Simulation summary

- TlNO$_{2}$ in P3$_{1}$21, ε$_{biax}$ = +1.2% in the (0001) plane: r2SCAN volume 17 Å³ per atom
- Sn$_{2}$Pb$_{3}$Si$_{3}$ in Amm2, ε$_{biax}$ = +0.75% in the (001) plane: PET-MAD-S 1.6 (machine-learned potential) volume 32 Å³ per atom
- C34H28N4 in C2/m, at 6 GPa: HSE06+D3(BJ) volume 8 Å³ per atom [expt.: C34H28N4 (C2/m) at ambient pressure: volume = 10.25 Å³/atom (296 K, diffraction)]
- 1T-SiTe2 in P-3m1, +1.2% uniaxial strain along [1-100]: rVV10 volume 29 Å³ per atom
- MnCoZn2 in I4/mmm: LDA volume 12 Å³ per atom
- MgMoN2 in P63mc: r2SCAN volume 11 Å³ per atom [expt.: MgMoN2 (P63/mmc): volume = 9.68 Å³/atom (298 K, diffraction)]
- PdAu2In in P3m1, -1.5% uniaxial strain along [11-20]: MACE-MPA-0 (machine-learned potential) volume 19 Å³ per atom
- In$_{2}$AlSb$_{3}$ in I4/mmm, uniaxial [110] strain of +1.5%: MACE-MPA-0 (machine-learned potential) volume 27 Å³ per atom
- InAl$_{2}$GaSb$_{3}$As in Pm, ε$_{biax}$ = +2% in the (001) plane: HSE06 volume 30 Å³ per atom
- Cd3Hg2SSe4 in R3m, +2% uniaxial strain along [0001]: PET-MAD-S 1.6 (machine-learned potential) volume 29 Å³ per atom
- La$_{2}$Co$_{2}$Ga in R-3m: MACE-MPA-0 (machine-learned potential) volume 24 Å³ per atom
- Ag3TeO3F3 in R3: r2SCAN+rVV10 volume 14 Å³ per atom
- Xe in Fm-3m: LDA volume 49 Å³ per atom
- HgMg$_{2}$S$_{3}$ in P3m1: PBEsol volume 23 Å³ per atom
- Sr2HfTiSe6 in P4mm, at 1.5 GPa: r2SCAN volume 26 Å³ per atom
- MoTiSn$_{2}$Se$_{8}$ in C2/m: r2SCAN volume 25 Å³ per atom
- IrNiSi in P4/nmm: rMS-RPBEl volume 12 Å³ per atom
- MnPdN$_{2}$ in I-42d: PET-OMat-S (machine-learned potential) volume 11 Å³ per atom
- ZrTiIr$_{4}$Cu$_{2}$ in P4/mmm, ε$_{biax}$ = +2% in the (100) plane: r2SCAN volume 15 Å³ per atom
- Y$_{3}$ZrO in Pm-3m: SevenNet-l3i5 (machine-learned potential) volume 22 Å³ per atom
- MgRh6Pt in C2/m, at 7.5 GPa: r2SCAN volume 14 Å³ per atom
- Zr$_{2}$MnCu in Immm: PBEsol volume 16 Å³ per atom
- W3Ag2Ni in P4/mmm: r2SCAN volume 15 Å³ per atom
- ZrMoSi in I4/mmm: WC volume 17 Å³ per atom